fergusonite lutetium tantalate (space group C2/c, monoclinic), -0.8% biaxial strain in the (001) plane; PET-MAD-S 1.6 (machine-learned potential); average volume per atom 11.7 Å³/atom [lab value: unstrained LuTaO4 (P2/c): volume = 11.92 Å³/atom (diffraction)]
W2CuPd3 (space group Pmm2); r²SCAN; mean density of states in a window of roughly ±0.2 eV centred on EF 0.530 states/eV per atom
tetragonal Ga2GeSe (space group I-42d, tetragonal); r2SCAN+D3(BJ); heat of formation -0.34 eV/atom
Pb2SnSe3 (space group P21/m); PBEsol (remark: without LO-TO splitting); maximum zone-center phonon frequency (no LO-TO splitting) 153 cm-1
tetragonal Sn2CaS3 (space group I4/mmm, tetragonal); r²SCAN; electron effective mass m* 0.16 m0
trigonal Zn8Se5Te3 (space group P3m1, trigonal); PET-OMAD-S (machine-learned potential); polycrystalline shear modulus in the Voigt-Reuss-Hill approximation 25.17 GPa; Hill-averaged Young's modulus 65.70 GPa; elastic tensor component C11 90.90 GPa; elastic tensor component C12 41.96 GPa; elastic tensor component C13 32.86 GPa; elastic tensor component C33 108.3 GPa
YScZn2Ga2 (space group P-3m1); PBEsol; mean density of states in a window of roughly ±0.2 eV centred on EF 0.550 states/eV per atom; polycrystalline shear modulus in the Voigt-Reuss-Hill approximation 63.61 GPa; Hill-averaged Young's modulus 153.5 GPa; elastic tensor component C11 191.2 GPa; elastic tensor component C12 51.18 GPa; elastic tensor component C13 50.03 GPa
orthorhombic Sn3CoMn2 (space group Cmmm, orthorhombic); HSE06; calculated band gap 0.00 eV
SiO2 (space group C2), -1.6% biaxial strain in the (010) plane; HSE06; maximum first-shell Si–neighbour separation r_max 1.610 angstrom
rhombohedral Ir4P4Te3S (space group R3, rhombohedral), +1.5% biaxial strain in the (0001) plane; r²SCAN; calculated min. direct gap 1.545 eV
hexagonal LiLaO2 (space group P63/mmc, hexagonal); PBEsol; static k value 14.4
hexagonal manganese monoxide (space group P63mc, hexagonal), on the lattice of CdO; HSE06; lowest zone-center optical phonon frequency (negative if imaginary) 111.3 cm-1